DFT results

LDA predicts that Si substituting for Sb (next to 3 Ge and 1 Hg) in HgGeSb2 [R3m] (1 in 14) has a density of states within about 0.4 eV of the Fermi level of 0.332 states/eV per atom.
PBE predicts that a (110)-oriented Au surface [Fm-3m] (22.9 Å film) has a work function of 4.97 eV. Experiment gives the (110) surface of Au (Fm-3m) a work function of 5.2 eV (fcc, single crystal, (110) face).
PBEsol gives a (110)-oriented α-ThSiO4 surface (10.1 Å film) a calculated band gap of 4.24 eV.
GLLB-SC gives a sheet of WMoS2Se2 [Cm] (2 layers) a calculated smallest direct gap of 2.142 eV. Experimentally, WMoS2Se2 (alloy, P63/mmc) has an optical gap of 1.74 eV (nanostructure, UV-Vis absorbance).
r2SCAN gives SnSi7C8 [Pm] a lattice constant a of 5.441 Å, a lattice constant b of 3.136 Å and a lattice constant c of 10.29 Å.
vdW-DF-cx gives a neutral As vacancy (site 3 of 4) in a sheet of As2S3 (20-atom cell) a calculated widest gap near the Fermi level of 1.118 eV and a calculated gap between filled and empty levels of 0.000 eV.
r2SCAN predicts that Sn replacing In (site 2 of 2) in Al2In3As5 [Cm] (1 in 9) has a lattice constant a of 7.259 Å, a lattice constant b of 21.22 Å, a lattice constant c of 4.181 Å, a mean distance from the doped site to its 4 nearest neighbours of 2.679 Å and a change in volume per atom of 1.038 %.
PBEsol predicts that the (100) surface of SiC [Pmma] (9.0 Å film) has an ionization potential of 4.38 eV. Experiment gives SiC (cubic, F-43m) an ionisation energy of 7 eV (photoemission threshold).
HSE06 gives a neutral Sb antisite on the vanadium site in TaSbV2O10 [P4] (28-atom cell) a calculated widest gap near the Fermi level of 3.403 eV and a calculated gap between filled and empty levels of 3.403 eV.
r2SCAN+D3(BJ) gives Cl replacing S in MoTaS2Se2 [P-6m2] (1 in 8) a substitution energy of -0.69 eV.
r2SCAN gives the (10-10) surface of WCu5 [P6322] (3.9 Å film) (remark: doubtful: it includes the strain energy of another functional's geometry) a surface energy of 1.94 J/m².
PBE predicts that a (110)-oriented Pt2Nb surface [Immm] (9.1 Å film) has a density of states within about 0.2 eV of the Fermi level of 0.823 states/eV per atom.
PBE gives TiN [P6_3/mmc] a density of states within about 0.4 eV of the Fermi level of 0.368 states/eV per atom.
HSE06 gives wurtzite CdTe [P63mc] (under -3% of biaxial strain in the (0001) plane) a calculated widest gap near the Fermi level of 1.364 eV and a calculated gap between filled and empty levels of 1.364 eV. Experiment gives CdTe (wurtzite, P63mc) a band gap of 1.53 eV (nanostructure, micro-photoluminescence).
PBE gives Hg3Ca2Sr [P-3m1] (remark: doubtful: it includes the strain energy of another functional's geometry) an energy of mixing from SrHg and CaHg in the Pm-3m structure of 10.73 meV/atom.
r2SCAN+D3(BJ)-ATM predicts that a (100)-oriented NbTa5 surface [P2/m] (8.5 Å film) has a work function of 3.79 eV.
PBEsol predicts that a neutral H interstitial in alpha-Zr [P63/mmc] (36-atom cell) has a largest shift of a host atom of 0.033 Å.
PBEsol predicts that a neutral In vacancy (site 3 of 5) in Al3In5N8 [Cm] (32-atom cell) has a net spin moment of the cell of 3.001 μB and a largest spin moment on one atom of 0.483 μB.
PBEsol predicts that Al replacing Si in rutile-type SiO2 (1 in 8) (remark: doubtful) has a substitution energy of 1.09 eV.
PET-OMAD-S (machine-learned potential) predicts that PdSeS [Pca2_1] has an energy of formation of -0.30 eV per atom.
PBE+rVV10L predicts that Cs4HfZrI7Br5 [P1] has a calculated band gap of 1.83 eV.
vdW-DF-cx gives a neutral Fe interstitial in RuFeCl6 [P-31m] (24-atom cell) a density of states within about 0.4 eV of the Fermi level of 0.836 states/eV per atom, a spin polarisation near the Fermi level of -34.96 %, a net spin moment of the cell of 17.77 μB and a largest spin moment on one atom of 3.612 μB.
PBE predicts that a (11-20)-oriented Mg2SSe surface [P3m1] (4.1 Å film) has an electron affinity of 3.18 eV.
r2SCAN+D4 predicts that TeO2 [P43212] has a calculated widest gap near the Fermi level of 3.150 eV and a calculated gap between filled and empty levels of 3.150 eV. Experimentally, TeO2 (P43212) has an optical gap of 3.75 eV (α).